RuNiCu2 (Cm, No. 8)
functional: DFT-PBE
V/N: 12.3 Å3/atom

WZrS3Se (P3m1, No. 156), P = 2 GPa
functional: GFN1-xTB (tight binding)
remark: doubtful: it relaxed to a cell whose proportions differ from the given one's by over 8%
V/N: 18.9 Å3/atom

TiNbCSi (R3m, No. 160)
functional: DFT-PBE
V/N: 13.7 Å3/atom

Ge3N4 (I-43d, No. 220)
functional: DFT-PBE
V/N: 11.6 Å3/atom

CaNi2O4 (I41/a), +3.6% biaxial strain in the (001) plane
functional: MACE-MPA-0 (machine-learned potential)
V/N: 11.7 Å3/atom

TaSiGe2 (P-4m2, No. 115)
functional: DFT-PBE
V/N: 24.0 Å3/atom

wurtzite ZnO (P6_3mc, No. 186)
functional: PBE+D3(BJ)
V/N: 12.2 Å3/atom
measured: volume 11.90 Å³/atom (298 K, diffraction)

ordered PdNiGe0.5Si1.5 (Pm, No. 6), +1% (001) biaxial strain
functional: DFT-PBEsol
V/N: 13.7 Å3/atom

cubic MoF6
functional: r2SCAN+rVV10
V/N: 17.5 Å3/atom
measured: MoF6 (Pnma): volume 14.84 Å³/atom (diffraction)

H4MnO2BrCl (Cm, No. 8), +1.5% strain applied along the [010] axis
functional: DFT-PBE
V/N: 15.3 Å3/atom

InGa5N6 (Cm, No. 8), -1.5% (001) biaxial strain
functional: SevenNet-l3i5 (machine-learned potential)
V/N: 12.2 Å3/atom

Fe3Co2Mn (P4/mmm, No. 123)
functional: DFT-PBE
V/N: 11.5 Å3/atom

orthorhombic perovskite CaTiO3
functional: SevenNet-l3i5 (machine-learned potential)
V/N: 11.5 Å3/atom
measured: volume 11.18 Å³/atom (diffraction)

alpha-Sn
functional: revPBE
V/N: 37.4 Å3/atom
measured: volume 34.19 Å³/atom (diffraction)

Hf3Ti3PtAl2 (Amm2)
functional: DFT-PBEsol
V/N: 18.2 Å3/atom

CdPbSeTe (Pmm2)
functional: DFT-r2SCAN
V/N: 37.4 Å3/atom

NaAsF6 (R-3, No. 148)
functional: PBE+D3
V/N: 13.9 Å3/atom

NiAs-type SnCu, P = 9 GPa
functional: DFT-PBEsol
V/N: 16.9 Å3/atom
measured: SnCu (P63/mmc) at ambient pressure: volume 19.33 Å³/atom (diffraction)

MgZnO2 (R-3m)
functional: PBE+D3
V/N: 9.7 Å3/atom

Ag2CuClBr2 (P3m1)
functional: DFT-PBE
V/N: 22.1 Å3/atom

Li6SiWS8 (P-42m, No. 111)
functional: DFT-PBEsol
V/N: 26.5 Å3/atom

BeCo (Pm-3m)
functional: DFT (LDA)
V/N: 8.1 Å3/atom
measured: volume 8.85 Å³/atom (diffraction)

CrFeO3 (R-3)
functional: PBE+U
V/N: 10.4 Å3/atom

Si2CGe (Cm, No. 8), -3.6% (010) biaxial strain
functional: GFN1-xTB (tight binding)
V/N: 15.4 Å3/atom